Simulation summary

Calculations on trigonal ordered In0.5Ga0.5As0.5Sb0.5 (P3m1) with B3LYP yield a calculated direct gap E_g,dir of 0.530 eV. With DFT (PBEsol), we obtain for trigonal Al3NPAs (P3m1) (-1.6% biaxial strain in the (0001) plane) a strain perpendicular to the (0001) plane of 1.065 %. With DFT-LDA, we obtain for monoclinic ordered WNbSe0.5Te3.5 (Pm) (remark: doubtful: it includes the strain energy of another functional's geometry) an E_form of -0.3 eV atom⁻¹. With DFT-LDA, we obtain for trigonal SnCdSeTe (P3m1) a near-Fermi-level density of states (DOS, window half-width ≈ 0.2 eV) of 0.056 states/eV per atom. With DFT (PBE), we obtain for LaCoCuSi2 (I-4m2) a calculated bandgap energy of 0.0 eV. Calculations on a two-dimensional (2D) nanosheet of NaSbSeTe (+1.2% uniaxial strain along a shortest lattice vector) with rev-vdW-DF2 yield a conduction band minimum below the vacuum level of 4.5 eV. Calculations on trigonal Al3P2As (P3m1) (-0.5% uniaxial strain along [0001]) with DFT (PBEsol) (remark: without LO-TO splitting) yield a highest phonon wavenumber at q = 0 (without LO–TO splitting) of 436 cm⁻¹. With DFT (PBEsol), we obtain for γ-silicon nitride a length of lattice vector a of 7.746 Å, a density of 4.010 g/cm^3, an average nearest-neighbor distance ⟨d_NN⟩ of 1.807 Å and a shortest Si–X distance (X any atom) of 1.777 Å. As measured, Si3N4 (Fd-3m) has a = 7.8 Å (γ, powder, X-ray diffraction) and a density of 4 g/cm³ (γ). With MS2, we obtain for cubic Cr3Si (trichromium silicide) (Fm-3m) (+2% biaxial strain in the (110) plane) (remark: doubtful) a cell volume per atom of 12 Å³/atom. Experiment gives unstrained Cr3Si (Pm-3n) a volume of 11.81 Å³/atom (diffraction). With DFT (PBE), we obtain for trigonal tellurium (P3121) a Hill shear modulus of 14.73 GPa, a modulus of elasticity (Hill average) of 35.78 GPa, an elastic stiffness coefficient c11 of 28.94 GPa, an elastic stiffness coefficient c12 of 6.89 GPa and an elastic stiffness coefficient c13 of 19.96 GPa. Measurements on Te (P3121) find a shear modulus of 16.7 GPa (A8), a Young's modulus of 41 GPa, a C11 of 33 GPa, a C12 of 9 GPa (single crystal, 293 K, ultrasonic) and a C13 of 25.7 GPa (trigonal, single crystal, 298 K). With revPBE, we obtain for tetragonal ZnCoFe2 (P4/mmm) (on the lattice of Fe2CoAl) a near-Fermi-level density of states (DOS, window half-width ≈ 0.2 eV) of 0.562 states/eV per atom, an average electron speed at the Fermi level of 3.412 10⁵ m/s, a near-E_F spin polarization of -51.23 % and a largest atomic spin magnetic moment of 2.571 Bohr magnetons. Calculations on tetragonal ordered ZnS0.4Se0.2Te0.4 (I-4m2) with DFT (PBE) yield a minimum optical phonon frequency ω_min at the Γ point (imaginary modes negative) of 39.87 cm⁻¹. With SevenNet-0 (machine-learned potential), we obtain for monoclinic ordered Hf0.5Ti0.5NbSi4 (Cm) a Hill shear modulus of 44.87 GPa, a modulus of elasticity (Hill average) of 121.9 GPa, a ν_H of 0.359, a polycrystalline longitudinal sound velocity of 5.951 km s⁻¹, a transverse wave speed c_T in a polycrystalline solid of 2.793 km s⁻¹ and a Debye temperature derived from elastic moduli of 376.9 K. Calculations on tetragonal Al8Fe4Sc (I4/mmm) with DFT (PBE) yield a magnetization M of 0.4 Bohr magnetons per atom. With DFT (PBE), we obtain for Ta3VS10 (P4mm) (at 1 GPa) a magnetization M of 0.1 Bohr magnetons per atom. Calculations on rhombohedral ordered AlAs0.5Sb0.5 (R3m) with PBE+D3 yield a calculated bandgap energy of 0.5 eV. Calculations on θ-TaN (P-6m2) with PET-OMat-S (machine-learned potential) yield a minimum optical phonon frequency ω_min at the Γ point (imaginary modes negative) of 501.4 cm⁻¹. Calculations on monoclinic Al4GaInN6 (Cm) with LAK yield an electron effective mass m* of 0.29 m_e. With DFT-LDA, we obtain for orthorhombic TiO2 (titanium dioxide) (Pnma) a calculated bandgap energy of 2.9 eV. As measured, TiO2 (TiO2(B)) has a band gap of 3.0 eV (n-type). Calculations on TaWNbP3 (P3m1) with DFT-LDA yield a cell volume per atom of 15 Å³/atom. With SCAN, we obtain for eta-Sn4Au (Ccce) (+1.5% biaxial strain in the (010) plane) a cell volume per atom of 26 Å³/atom. Experiment gives unstrained Sn4Au (Aea2) a volume of 24.84 Å³/atom (diffraction). With DFT (PBE), we obtain for a two-dimensional (2D) nanosheet of MoO3 (molybdenum trioxide) (+0.8% biaxial strain in its plane) an average nearest-neighbor distance ⟨d_NN⟩ of 1.768 Å, a distance between the outermost atomic planes of 6.319 Å, a d_min(Mo–first shell) of 1.680 Å and a maximum distance from Mo to its first-shell neighbors of 2.226 Å. With DFT (PBE), we obtain for Cd3B2Sn3C2 (P-6m2) an E_form of 0.9 eV atom⁻¹. Calculations on Sc2AuSn (F-43m) with PET-MAD-S 1.6 (machine-learned potential) yield an E_form of -0.2 eV atom⁻¹.